First-principles data

| Compound | Space group | Case | expt. | Method | Remark | Result |
|---|---|---|---|---|---|---|
| AuCu3-type YIn3 | Pm-3m | at 8 GPa | YIn3 (Pm-3m) at ambient pressure: volume = 24.33 Å³/atom (diffraction) | r²SCAN | - | volume 22.2 Å³/atom |
| cristobalite-type BAsO$_{4}$ | - | (001) in-plane biaxial strain of +1.5% | - | PBE+D3(BJ) | - | energy relative to the unstrained cell 0.791 meV/atom; mean in-plane stress, positive in tension 0.955 GPa |
| HfTi$_{3}$Al$_{2}$C$_{2}$ | P3m1 | - | - | PBEsol | - | elastic constant C33 272.9 GPa; elastic constant C44 112.2 GPa; Poisson's ratio (Hill average) 0.182; longitudinal speed of sound in a polycrystal 7.156 km/s; transverse speed of sound in a polycrystal 4.463 km/s; elastic Debye temperature 602.9 K |
| fluorite-type LuH$_{2}$ | Fm$\bar{3}$m | - | - | vdW-DF-cx | - | density of states within about 0.2 eV of the Fermi level 0.191 states/eV per atom; mean Fermi velocity 7.237 10⁵ m/s |
| α-BeSO$_{4}$ | - | - | - | HSE06@PBE | - | computed smallest direct gap 9.216 eV |
| Ca$_{2}$ZnN$_{2}$ | I4/mmm | - | - | PBEsol | - | bulk modulus 88 GPa |
| rutile SnO2 | P42/mnm | - | electron mass = 0.24 m_e (rutile) | PBE | - | electron effective mass 0.17 m_e |
| B$_{2}$AsSb | R3m | 4 GPa | - | PBEsol | - | lowest optical phonon at the zone centre (negative if imaginary) 108.6 cm⁻¹; mean lattice thermal conductivity at 300 K 318.7 W/(m K); lattice thermal conductivity across the c axis at 300 K 371.2 W/(m K); lattice thermal conductivity along the c axis at 300 K 213.6 W/(m K); mean lattice thermal conductivity at 300 K with a single isotope of each element 392.9 W/(m K) |
| RbCaSb | P4/nmm | - | - | PBEsol | - | volume 39.8 Å³/atom |
| AuIn2 | Fm-3m | +1% uniaxial strain along [001], other dimensions held | - | PBEsol | - | resistivity times mean free path, ρλ (in the basal plane) 11.37 10⁻¹⁶ Ω m²; resistivity times mean free path, ρλ (along c) 11.12 10⁻¹⁶ Ω m²; energy relative to the unstrained cell 0.448 meV/atom; uniaxial stress, positive in tension 0.786 GPa |
| theta-TaN | - | +0.75% [1$\bar{1}$00] uniaxial strain | - | PET-OMat-S (machine-learned potential) | - | lowest optical phonon at the zone centre (negative if imaginary) 495.7 cm⁻¹ |
| PbSn$_{2}$ | Fm$\bar{3}$m | - | - | SCAN | - | density of states within about 0.2 eV of the Fermi level 0.438 states/eV per atom |
| PbGe$_{3}$O$_{8}$ | Immm | - | - | PBEsol | - | hole mass (harmonic mean over directions) 1.380 m_e; shear modulus (Hill average) 81.68 GPa; Young's modulus (Hill average) 214.6 GPa; highest zone-centre vibration of the computed cell 786.8 cm⁻¹; energy of mixing from PbO2 and GeO2 in the P42/mnm structure 87.83 meV/atom; Poisson's ratio (Hill average) 0.314 |
| Y$_{3}$ScB$_{8}$ | P6/mmm | - | - | PBEsol | - | formation energy -0.67 eV/atom |
| InAl$_{3}$P$_{4}$ | R3m | at the lattice parameters of InAl$_{3}$As$_{4}$ | - | LDA | doubtful | electron effective mass 0.34 m_e |
| InAlN$_{2}$ | P3m1 | ε$_{biax}$ = +1.6% in the (0001) plane, all other strains zero | Al0.5In0.5N (alloy, wurtzite, P63mc): optical gap = 2.56 eV (film, sputtered on sapphire, degenerate n-type 10^20-10^21 cm-3, Burstein-Moss shifted) | r²SCAN | - | computed smallest direct gap 1.347 eV |
| hexagonal close-packed La | - | - | La (Fm-3m): volume = 37.03 Å³/atom (diffraction) | AM05 | - | volume 35.8 Å³/atom |
| D022 NbAl$_{3}$ | - | - | - | PBE+rVV10L | - | volume 15.9 Å³/atom |
| Ag$_{4}$Br$_{3}$Cl | Pm$\bar{3}$m | - | - | PBEsol | - | shear modulus (Hill average) 9.91 GPa; Young's modulus (Hill average) 28.00 GPa; highest zone-centre vibration of the computed cell 145.5 cm⁻¹; energy of mixing from AgCl and AgBr in the Fm-3m structure 4.234 meV/atom; Poisson's ratio (Hill average) 0.413; longitudinal speed of sound in a polycrystal 3.175 km/s |
| LuAu$_{2}$ | I4/mmm | - | - | PBEsol | - | elastic constant C13 92.91 GPa; elastic constant C33 244.3 GPa; elastic constant C44 50.70 GPa; Poisson's ratio (Hill average) 0.327; longitudinal speed of sound in a polycrystal 3.439 km/s; transverse speed of sound in a polycrystal 1.744 km/s |
| calcite-type ZnCO$_{3}$ | - | - | - | GLLB-SC | - | electron effective mass 0.71 m_e |
| AuCu3-type YPt$_{3}$ | - | (001) in-plane biaxial strain of +2% | - | PET-OMAD-S (machine-learned potential) | - | energy relative to the unstrained cell 9.138 meV/atom; mean in-plane stress, positive in tension 4.258 GPa |
| CdP2O6 | P-31m | - | - | PET-OMat-S (machine-learned potential) | - | elastic constant C44 40.43 GPa; Poisson's ratio (Hill average) 0.287; longitudinal speed of sound in a polycrystal 7.281 km/s; transverse speed of sound in a polycrystal 3.981 km/s; elastic Debye temperature 611.5 K |
| graphite (C) | P6$_{3}$/mmc | ε$_{biax}$ = +1.5% in the (0001) plane, all other strains zero | - | r2SCAN+rVV10 | - | energy relative to the unstrained cell 14.64 meV/atom; mean in-plane stress, positive in tension 18.11 GPa |
| rock-salt CaO | Fm$\bar{3}$m | 8 GPa | CaO (Fm-3m) at ambient pressure: Young's modulus = 181 GPa (polycrystal, 273 K), C12 = 60 GPa, C44 = 80.03 GPa (single crystal, 300 K, resonant ultrasound spectroscopy); CaO (NaCl type, Fm-3m) at ambient pressure: C11 = 223 GPa (single crystal, 298 K, adiabatic); CaO (lime, Fm-3m) at ambient pressure: shear modulus = 76.1 GPa (polycrystal, 298 K, 98% dense, ultrasonic interferometry), Poisson's ratio = 0.21 | PET-OMAD-S (machine-learned potential) | - | shear modulus (Hill average) 85.93 GPa; Young's modulus (Hill average) 215.3 GPa; elastic constant C11 297.1 GPa; elastic constant C12 69.26 GPa; elastic constant C44 71.05 GPa; Poisson's ratio (Hill average) 0.253 |
| Hf$_{4}$CN$_{2}$ | I4/mmm | - | - | r²SCAN | - | formation energy -1.42 eV/atom |
| hexagonal La$_{2}$O$_{3}$ | P$\bar{3}$m1 | 7.5 GPa | - | PBEsol | - | lowest optical phonon at the zone centre (negative if imaginary) 114.2 cm⁻¹; mean lattice thermal conductivity at 300 K 9.427 W/(m K); lattice thermal conductivity across the c axis at 300 K 8.858 W/(m K); lattice thermal conductivity along the c axis at 300 K 10.56 W/(m K); mean lattice thermal conductivity at 300 K with a single isotope of each element 9.430 W/(m K) |
| Zr$_{2}$RuB | P6$_{3}$/mmc | - | - | PET-MAD-S 1.6 (machine-learned potential) | - | lowest optical phonon at the zone centre (negative if imaginary) 67.77 cm⁻¹ |
| 2H-SnS$_{2}$ | P$\bar{3}$m1 | (0001) in-plane biaxial strain of -0.5% | - | LDA (VWN) | - | electron effective mass 0.36 m_e |
| ScAl$_{2}$N$_{3}$ | I$\bar{4}$m2 | - | - | PBEsol | - | formation energy -1.49 eV/atom |
| rock-salt ScP | Fm-3m | at 16 GPa | - | PBEsol | - | resistivity at 300 K 8.2 μΩ cm |
| GeSi3 | P-4m2 | +1.2% biaxial strain in the (110) plane | - | PBE0 | - | computed smallest direct gap 2.084 eV |